DFT results

Crystal  Symmetry  Theory  Volume per atom [Å³ per atom]  lab value
NaNCO  R3m  LDA  13  volume = 13.93 Å³/atom (diffraction)